According to r2SCAN, CsSrCaO₆Cl (R3) has a volume of 15.4 Å^3/atom.
At the PBEsol level, Rh₃Pt₂ (R3̄m) shows a volume of 14.1 Å^3/atom.
According to SevenNet-l3i5 (machine-learned potential), Al₃As₂Se (P3̄m1) has a volume of 18.8 Å^3/atom.
According to LDA, InGa₂Se₄ (P4̄2m) (+2.4% biaxial strain in the (100) plane) has a volume of 25.9 Å^3/atom.
According to MACE-MPA-0 (machine-learned potential), Al6C3N2 (R-3m) (at 3 GPa) has a volume of 11.4 Å^3/atom. In the lab, Al6C3N2 (R-3m) at ambient pressure shows a volume of 11.08 Å³/atom (diffraction).
At the optB88-vdW level, Na₂PdCl₆ (R3̄) shows a volume of 22.9 Å^3/atom.
According to PBEsol, RbScGaF7 (Imma) has a volume of 13.4 Å^3/atom.
At the PBEsol level, L12 NbRu3 (Pm-3m) (-1.2% uniaxial strain along [110]) shows a volume of 14.2 Å^3/atom.
According to PBEsol, CaMn₂Sb₂ (P3̄m1) (+3% biaxial strain in the (0001) plane) (remark: not the ground state) has a volume of 23.6 Å^3/atom.
At the PET-OMAD-S+D3(BJ) (machine-learned potential) level, Cl (Cmce) (remark: doubtful: it relaxed to a cell whose proportions differ from the given one's by over 8%) shows a volume of 23.8 Å^3/atom. Measurements on Cl (Cmce) find a volume of 28.86 Å³/atom (113 K, diffraction).
According to PET-MAD-S 1.6 (machine-learned potential), cubic perovskite BaNbO3 (Pm-3m) has a volume of 13.8 Å^3/atom. Measurements on it find a volume of 13.18 Å³/atom (diffraction).
According to HSE12, Cu2In3Si2 (C2/m) (remark: doubtful: it relaxed to a cell whose proportions differ from the given one's by over 8%) has a volume of 18.8 Å^3/atom.
According to MACE-MPA-0+D3(BJ) (machine-learned potential), C₁₈H₁₀Cl₂O₂Se₂ (P1̄) has a volume of 12.0 Å^3/atom.
At the BEEF-vdW level, BeMg₃TeS₃ (Amm2) shows a volume of 23.2 Å^3/atom.
According to N12, PbGeAs₂ (Fdd2) (remark: doubtful: it relaxed to a cell whose proportions differ from the given one's by over 8%) has a volume of 26.0 Å^3/atom.
According to PBEsol, Zr2CrMnCo2 (Cmcm) (+1.5% biaxial strain in the (100) plane) (remark: doubtful) has a volume of 14.0 Å^3/atom.